We ran PBE+U on rhombohedral VMn3O4F3 (space group R3) and found that its lattice constant a is 14.71 Å and its lattice constant c is 3.714 Å.
When cubic perovskite HfPbO3 (optimized from Pm-3m input geometry) is calculated with PBEsol, the lattice constant a is 4.117 Å, the density is 10.32 g/cm³, the mean distance to the nearest neighbour is 2.229 Å and the shortest distance from Pb to another atom is 2.911 Å.
When hexagonal ordered NiAs0.5Sb0.5 (space group P-6m2) is calculated with PBEsol, the lattice constant a is 3.762 Å, the lattice constant c is 5.023 Å, the density is 8.473 g/cm³, the mean distance to the nearest neighbour is 2.455 Å, the shortest distance from As to its first shell of neighbours is 2.481 Å and the longest distance from As to its first shell of neighbours is 2.481 Å.
When monoclinic ordered PtS1.25Se0.75 (space group Cm) (under an applied pressure of 4 GPa) is calculated with PBE+D3(BJ), the lattice constant a is 20.53 Å, the lattice constant b is 3.591 Å, the lattice constant c is 6.215 Å, the density is 8.929 g/cm³, the mean distance to the nearest neighbour is 2.405 Å and the mean distance from the Pt site to its 6 nearest neighbours is 2.426 Å.
When monoclinic Rb4Si2GeCS2 (space group Cm) (+1.6% uniaxial strain parallel to [100]) is calculated with PBE, the lattice constant a is 14.67 Å, the lattice constant b is 5.962 Å, the lattice constant c is 7.404 Å, the density is 3.095 g/cm³, the mean distance to the nearest neighbour is 2.572 Å and the shortest distance from Si to its first shell of neighbours is 1.816 Å.
When orthorhombic Al2CuTi (space group Imm2) (+3% uniaxial strain parallel to [010]) is calculated with PBE, the lattice constant a is 2.726 Å, the lattice constant b is 9.135 Å, the lattice constant c is 4.914 Å, the density is 4.489 g/cm³, the mean distance to the nearest neighbour is 2.668 Å and the shortest distance from Cu to its first shell of neighbours is 2.649 Å.
We ran PBEsol on Li5SbO5 (space group C2/m) and found that its lattice constant a is 9.676 Å, its lattice constant b is 4.029 Å, its lattice constant c is 5.805 Å, its density is 3.668 g/cm³, its mean distance to the nearest neighbour is 1.969 Å and its β of the conventional cell is 108.9 °. As measured, it has a = 9.724, b = 3.984, c = 5.792 Å (powder neutron diffraction, on the paper's own axes).
We ran PBE on tetragonal Sn3Cr2Lu12 (space group I4/mmm) and found that its lattice constant a is 9.558 Å and its lattice constant c is 9.649 Å.
When orthorhombic ordered Hf0.5Zr0.5As2 (space group Pmn2_1) (-3% (100) biaxial strain) is calculated with LDA, the lattice constant a is 3.734 Å, the lattice constant b is 6.513 Å, the lattice constant c is 8.634 Å, the density is 9.007 g/cm³, the mean distance to the nearest neighbour is 2.655 Å and the shortest distance from Zr to its first shell of neighbours is 2.661 Å.
We ran r2SCAN on tetragonal AlFeLa2O6 (space group P4/mmm) and found that its lattice constant a is 5.442 Å, its lattice constant c is 3.862 Å, its density is 6.629 g/cm³ and its mean distance to the nearest neighbour is 2.057 Å.
We ran PBEsol on hexagonal In2CuCo (space group P-6m2) and found that its lattice constant a is 3.032 Å, its lattice constant c is 8.194 Å, its density is 8.966 g/cm³, its mean distance to the nearest neighbour is 2.666 Å, its shortest distance from Cu to its first shell of neighbours is 2.753 Å and its longest distance from Cu to its first shell of neighbours is 3.032 Å.
When orthorhombic ordered W0.5Mo0.5O3 (space group Pmm2) is calculated with PBEsol, the lattice constant a is 3.770 Å, the lattice constant b is 7.498 Å, the lattice constant c is 3.945 Å, the density is 5.597 g/cm³, the mean distance to the nearest neighbour is 1.820 Å and the shortest distance from O to its first shell of neighbours is 1.720 Å.
We ran PBEsol on trigonal AlPt2Rh (space group P3m1) (under an applied pressure of 10 GPa) and found that its lattice constant a is 2.746 Å, its lattice constant c is 8.468 Å, its density is 15.62 g/cm³, its mean distance to the nearest neighbour is 2.546 Å and its mean distance from the Rh site to its 12 nearest neighbours is 2.679 Å.
When wurtzite GaSb (+1.2% uniaxial strain parallel to [11-20]) is calculated with PBEsol, the lattice constant a is 4.307 Å, the lattice constant c is 7.090 Å, the density is 5.539 g/cm³, the mean distance to the nearest neighbour is 2.644 Å, the shortest distance from Sb to its first shell of neighbours is 2.644 Å and the longest distance from Sb to its first shell of neighbours is 2.657 Å. In the lab, unstrained GaSb (zincblende, F-43m) shows a density of 5610 kg/m³, or 5.61 g/cm³ (298 K).
When tetragonal AlCuTi2 (space group P4/mmm) (-1% (001) biaxial strain) is calculated with r2SCAN, the lattice constant a is 2.788 Å, the lattice constant c is 15.38 Å, the density is 5.172 g/cm³, the mean distance to the nearest neighbour is 2.724 Å, the shortest distance from Cu to its first shell of neighbours is 2.684 Å and the longest distance from Cu to its first shell of neighbours is 2.788 Å.
We ran PBEsol on tetragonal ScBiO3 (space group P4mm) (under an applied pressure of 4 GPa) and found that its lattice constant a is 3.786 Å, its lattice constant c is 4.762 Å, its density is 7.345 g/cm³, its mean distance to the nearest neighbour is 2.045 Å, its shortest distance from Sc to its first shell of neighbours is 1.929 Å and its longest distance from Sc to its first shell of neighbours is 2.030 Å.
When NbSn3Se8 (space group P-6m2) is calculated with PBE+D3(BJ), the lattice constant a is 3.713 Å, the lattice constant c is 23.49 Å, the density is 6.399 g/cm³, the mean distance to the nearest neighbour is 2.737 Å, the shortest distance from Se to its first shell of neighbours is 2.653 Å and the longest distance from Se to its first shell of neighbours is 2.783 Å.
When Li2NbOsO6 (space group R3) is calculated with PBE, the lattice constant a is 5.168 Å, the lattice constant c is 13.72 Å, the density is 6.169 g/cm³ and the mean distance to the nearest neighbour is 1.973 Å.
When rock-salt TiN (space group Fm-3m) is calculated with LDA, the lattice constant a is 4.176 Å, the density is 5.641 g/cm³, the mean distance to the nearest neighbour is 2.088 Å, the shortest distance from Ti to its first shell of neighbours is 2.088 Å and the longest distance from Ti to its first shell of neighbours is 2.088 Å. Experiment gives it a = 4.23 Å and a density of 5.44 g/cm³ (cubic, theoretical density).
When monoclinic ordered In0.5Ga0.25Al0.25N (space group P2_1) is calculated with PBEsol, the lattice constant a is 6.638 Å, the lattice constant b is 5.352 Å, the lattice constant c is 6.732 Å, the density is 6.102 g/cm³, the mean distance to the nearest neighbour is 1.963 Å and the β of the conventional cell is 119.5 °.
We ran LDA on monoclinic Al2Ga2N3As (space group Cm) (+2% (010) biaxial strain) and found that its lattice constant a is 12.54 Å, its lattice constant b is 3.266 Å, its lattice constant c is 5.848 Å, its density is 4.813 g/cm³, its mean distance to the nearest neighbour is 2.002 Å and its shortest distance from Al to its first shell of neighbours is 1.931 Å.
When HfCoNiSi2 (space group I-4m2) is calculated with PBEsol, the lattice constant a is 3.688 Å, the lattice constant c is 9.630 Å, the density is 8.930 g/cm³ and the mean distance to the nearest neighbour is 2.356 Å.
We ran PBEsol on BeZn3Te4 (space group P3m1) and found that its lattice constant a is 4.199 Å, its lattice constant c is 13.87 Å, its density is 5.608 g/cm³ and its mean distance to the nearest neighbour is 2.554 Å.
We ran PBEsol on orthorhombic In5N2P3 (space group Imm2) and found that its lattice constant a is 3.883 Å, its lattice constant b is 19.80 Å, its lattice constant c is 5.423 Å, its density is 5.536 g/cm³, its mean distance to the nearest neighbour is 2.310 Å and its shortest distance from P to its first shell of neighbours is 2.490 Å.